GFN1-xTB (tight binding) run on ZrS3 (space group P21/m, #11), -2% biaxial strain in the (001) plane (remark: doubtful: it relaxed to a cell whose proportions differ from the given one's by over 8%) finished: volume = 19 Å³/atom
DFT-LDA run on CdSn5S6 (space group Cmm2) finished: volume = 23 Å³/atom
r2SCAN meta-GGA run on Cd5ZnS3Se3 (space group P3m1) finished: volume = 26 Å³/atom
DFT (PBE) run on TiWAl2Co2 (space group P-4m2, #115) finished: volume = 13 Å³/atom
DFT (PBEsol) run on ordered Zr0.5Ti0.5O2 (space group P-4m2, #115), at 4 GPa finished: volume = 10 Å³/atom
rigid-ion Morse (force field) run on Mg2SiGeO6 (space group R3) finished: volume = 10 Å³/atom
PET-MAD-S 1.6+D3(BJ) (machine-learned potential) run on In3GaSe2S2 (space group P3m1, #156) finished: volume = 27 Å³/atom
DFT (PBE) run on GaAlBN3 (space group P3m1) finished: volume = 9 Å³/atom
DFT (PBE) run on PdNi3Ge4 (space group Pm, #6), +2% uniaxial strain along [010] finished: volume = 15 Å³/atom
DFT (PBEsol) run on LaScAl2O6 (space group R32, #155), at 7.5 GPa finished: volume = 10 Å³/atom
DFT (PBE) run on CaIrO3 (space group Cmcm, #63) finished: volume = 12 Å³/atom; vs lab value: volume = 11.34 Å³/atom (diffraction)
Tersoff (force field) run on ordered Si0.25Ge0.75 (space group P3m1, #156), -1.5% biaxial strain in the (0001) plane finished: volume = 21 Å³/atom
DFT (PBE) run on MgZn2O3 (space group Cmc21, #36) finished: volume = 12 Å³/atom
PET-OMat-S (machine-learned potential) run on NaSb (space group P21/c, #14), +1.5% uniaxial strain along [100] finished: volume = 31 Å³/atom; vs lab value: unstrained NaSb (P21/c): volume = 29.80 Å³/atom (diffraction)
GFN1-xTB (tight binding) run on SnGeSi (space group Imm2, #44), -0.8% biaxial strain in the (100) plane finished: volume = 26 Å³/atom
DFT (PBEsol) run on ZrNF (space group F-43m, #216) finished: volume = 11 Å³/atom
SevenNet-0 (machine-learned potential) run on MnFePtNi9 (space group P4mm, #99), +2% biaxial strain in the (110) plane finished: volume = 12 Å³/atom
PET-OMat-S (machine-learned potential) run on In2Ga2P3As (space group R3m, #160), +2% uniaxial strain along [0001] finished: volume = 25 Å³/atom
GFN1-xTB (tight binding) run on Co3ZnSi5 (space group P3m1, #156) finished: volume = 14 Å³/atom
DFT (PBE) run on ordered W0.25Mo0.75N (space group P-3m1, #164), +1% biaxial strain in the (0001) plane finished: volume = 10 Å³/atom
PET-OMat-S+D3(BJ) (machine-learned potential) run on H12CuSnN2O6 (space group P-1, #2), -3% biaxial strain in the (100) plane finished: volume = 7 Å³/atom; vs lab value: unstrained H12CuSnN2O6 (P-1): volume = 7.88 Å³/atom (diffraction)
DFT (PBEsol) run on Cu2NF (space group P-4m2), at 5 GPa finished: volume = 11 Å³/atom
DFT (PBE) run on BaAl2HfO6 (space group P4/mmm, #123) finished: volume = 11 Å³/atom
PET-OMat-S (machine-learned potential) run on CoNiB2 (space group Pmn21, #31), -1% uniaxial strain along [100] finished: volume = 8 Å³/atom
DFT (PBE) run on delta′-NbN (space group P63/mmc, #194), -1% uniaxial strain along [0001] finished: volume = 11 Å³/atom; vs lab value: unstrained NbN (P63/mmc): volume = 10.55 Å³/atom (diffraction)
PBEsol+D4 run on cubic LaAlO3, -2% uniaxial strain along [001] finished: volume = 11 Å³/atom; vs lab value: unstrained LaAlO3 (Pm-3m): volume = 11.11 Å³/atom (diffraction)
r2SCAN meta-GGA run on ordered Hf0.5Zr0.5O2 (space group P-4m2, #115), at 3 GPa finished: volume = 11 Å³/atom
PET-MAD-S 1.6 (machine-learned potential) run on CoCdB2 (space group Amm2, #38), at 7.5 GPa finished: volume = 10 Å³/atom
r2SCAN meta-GGA run on L12 Pd3Sn (space group Pm-3m, #221), +1% uniaxial strain along [111] finished: volume = 16 Å³/atom; vs lab value: unstrained Pd3Sn (Pm-3m): volume = 15.71 Å³/atom (diffraction)
r2SCAN meta-GGA run on KLaTi2O6 (space group Amm2, #38), at 2 GPa (remark: doubtful) finished: volume = 12 Å³/atom
PET-MAD-S 1.6 (machine-learned potential) run on rutile TiO2, +1% biaxial strain in the (001) plane finished: volume = 11 Å³/atom; vs lab value: unstrained TiO2 (P42/mnm): volume = 10.41 Å³/atom (diffraction)
DFT (PBE) run on Lu2VAl8 (space group P4/mmm) finished: volume = 18 Å³/atom